DFT results

compound; space group; case; functional; result; measured
monoclinic cadmium metasilicate; C2/c, #15; 2 GPa; PBE; "crystallographic density D_x 4.985 g/cm³; mean nearest-neighbour (NN) spacing 1.745 Å; minimum nearest-neighbour distance for Cd 2.141 Å"; CdSiO3 (monoclinic, P21/c) at ambient pressure: density 5.1 g/cm³ (298 K)
hexagonal calcium silver arsenide CaAgAs; P6_3/mmc, #194; -; PBE; "crystallographic density D_x 5.387 g/cm³; mean nearest-neighbour (NN) spacing 2.814 Å; cell parameter a 4.494 Å; lattice constant c 7.856 Å; average Ca-site bond length (12 nearest neighbors) 3.254 Å"; -
tetragonal hafnium tungsten oxide HfWO5; I4mm, #107; -; PBE; "crystallographic density D_x 5.359 g/cm³; mean nearest-neighbour (NN) spacing 1.879 Å; cell parameter a 5.322 Å; lattice constant c 9.676 Å; average Hf-site bond length (5 nearest neighbors) 2.017 Å"; -
anatase-type zirconium(IV) oxide; I4_1/amd, #141; -; PBE; "crystallographic density D_x 4.680 g/cm³; mean nearest-neighbour (NN) spacing 2.083 Å; cell parameter a 4.032 Å; lattice constant c 10.76 Å; minimum nearest-neighbour distance for Zr 2.083 Å"; ZrO2 (phase not stated): density 5.9 g/cm³ (ceramic, given as specific gravity)
ZrHfN2; P4/mmm; -; PBEsol; "crystallographic density D_x 10.67 g/cm³; mean nearest-neighbour (NN) spacing 2.262 Å; cell parameter a 3.198 Å; lattice constant c 4.528 Å; average Hf-site bond length (6 nearest neighbors) 2.262 Å"; -
GaNbZr2H6; Amm2; at 1.5 GPa; rVV10; "crystallographic density D_x 5.510 g/cm³; mean nearest-neighbour (NN) spacing 1.999 Å; average Ga-site bond length (8 nearest neighbors) 2.373 Å"; -
rhombohedral InGaAsSb; R3m, #160; -; PBE; "crystallographic density D_x 5.285 g/cm³; mean nearest-neighbour (NN) spacing 2.651 Å; cell parameter a 4.381 Å; lattice constant c 21.62 Å; average Ga-site bond length (4 nearest neighbors) 2.642 Å"; -
orthorhombic zinc tungsten nitride Zn3WN4; Pmc2_1, #26; -; PBEsol; "crystallographic density D_x 7.271 g/cm³; mean nearest-neighbour (NN) spacing 1.883 Å; cell parameter a 6.570 Å; lattice parameter b 5.634 Å; lattice constant c 5.380 Å"; -
monoclinic sodium cobalt zirconium hydride NaCoZr2H11; C2/m, #12; -; PBE; "crystallographic density D_x 3.382 g/cm³; mean nearest-neighbour (NN) spacing 1.760 Å; cell parameter a 7.908 Å; lattice parameter b 6.139 Å; lattice constant c 6.435 Å; conventional unit-cell parameter β 120.0 degrees"; -
tetragonal CuInF2Cl2; P4mm, #99; -; PBE+D3(BJ); "crystallographic density D_x 4.691 g/cm³; mean nearest-neighbour (NN) spacing 2.275 Å; cell parameter a 3.621 Å; average In-site bond length (4 nearest neighbors) 2.083 Å"; -
rhombohedral potassium niobium vanadium selenide K6NbVSe8; R3, #146; -; r2SCAN; "crystallographic density D_x 3.277 g/cm³; mean nearest-neighbour (NN) spacing 2.708 Å; cell parameter a 11.69 Å; lattice constant c 12.98 Å; average V-site bond length (4 nearest neighbors) 2.291 Å"; -
xenotime-type lutetium(III) phosphate; -; -; PBEsol; "crystallographic density D_x 6.524 g/cm³; mean nearest-neighbour (NN) spacing 1.665 Å; cell parameter a 6.795 Å; lattice constant c 5.951 Å; average Lu-site bond length (8 nearest neighbors) 2.295 Å"; density 6.53 g/cm³, a = 6.792, c = 5.954 Å (diffraction)